Computed values

## Cu6GaPb (Pmm2, orthorhombic), -2% uniaxial strain along [100]
PET-OMat-S (machine-learned potential) results
cell volume per atom: 14.2 Å3/atom

## ZrCl (R-3m, rhombohedral)
PBE+D3(BJ) results
cell volume per atom: 22.2 Å3/atom
lab value: volume 22.37 Å³/atom (diffraction)

## SmCo2Al3 (P6/mmm, hexagonal), +1% biaxial strain in the (0001) plane
SevenNet-l3i5 (machine-learned potential) results
cell volume per atom: 16.3 Å3/atom

## Ag5NBr2 (R-3m, rhombohedral)
PET-OMat-S (machine-learned potential) results
cell volume per atom: 21.4 Å3/atom

## tetrataenite (NiFe), +1% biaxial strain in the (001) plane
DFT (r2SCAN) results
cell volume per atom: 11.3 Å3/atom
lab value: unstrained NiFe (P4/mmm): volume 11.49 Å³/atom (diffraction)

## NbRh (Pmma, orthorhombic), -2% uniaxial strain along [010]
DFT (PBEsol) results
cell volume per atom: 15.2 Å3/atom
lab value: unstrained NbRh (Pmma): volume 15.25 Å³/atom (diffraction)

## MgZnSn2O6 (R3, rhombohedral)
DFT (PBEsol) results
cell volume per atom: 11.4 Å3/atom

## ordered P2Se0.5S2.5 (Cm, monoclinic), at 2 GPa
DFT (LDA) results
cell volume per atom: 17.3 Å3/atom

## Sb2STe2 (R3m)
PET-OMAD-S+D3(BJ) (machine-learned potential) results
cell volume per atom: 27.0 Å3/atom

## ordered Sn0.5Ge0.25Si0.25 (P3m1, trigonal)
DFT (PBE) results
cell volume per atom: 28.9 Å3/atom

## CdS (P63mc, hexagonal), at 1 GPa
DFT (PBE) results
cell volume per atom: 25.7 Å3/atom
lab value: CdS (F-43m) at ambient pressure: volume 24.81 Å³/atom (diffraction)

## ordered Hf0.25Zr0.75O2 (P1, triclinic), +3% uniaxial strain along [001]
DFT (PBE) results
cell volume per atom: 12.1 Å3/atom

## NaNi4Sb12 (Im-3)
DFT (r2SCAN) results
cell volume per atom: 23.2 Å3/atom

## Ba2In2O5 (Ima2)
MACE-MPA-0 (machine-learned potential) results
cell volume per atom: 17.8 Å3/atom
lab value: volume 16.97 Å³/atom (diffraction)

## ordered GeS0.5Se1.5 (C2, monoclinic), -0.8% uniaxial strain along [001]
PET-MAD-S 1.6 (machine-learned potential) results
cell volume per atom: 27.0 Å3/atom

## InTaC2 (P63mc, hexagonal)
DFT (PBE) results
cell volume per atom: 15.7 Å3/atom

## TaNbCN (P4/mmm)
DFT (PBEsol) results
cell volume per atom: 10.7 Å3/atom

## ordered Sn0.25Ge0.75S (Pm, monoclinic)
DFT (PBEsol) results
cell volume per atom: 20.7 Å3/atom

## SnGeS3Se (Ima2, orthorhombic), +3% biaxial strain in the (001) plane
DFT (PBE) results
cell volume per atom: 24.6 Å3/atom

## L12 Pt3Pb
SevenNet-l3i5 (machine-learned potential) results
cell volume per atom: 17.7 Å3/atom
lab value: volume 16.71 Å³/atom (diffraction)

## ordered BiTe0.5Se0.5 (P3m1, trigonal), -4.5% uniaxial strain along [1-100]
GFN1-xTB (tight binding) results
cell volume per atom: 28.5 Å3/atom

## HfSSe (P3m1, trigonal), -3% uniaxial strain along [0001]
PBE+D3(BJ) results
cell volume per atom: 22.3 Å3/atom

## Na2VMoO4 (C2/m, monoclinic)
DFT (PBEsol) results
remark: doubtful
cell volume per atom: 10.1 Å3/atom

## Sr2HfTiO6 (P4/mmm), at 9 GPa
DFT (PBE) results
cell volume per atom: 12.6 Å3/atom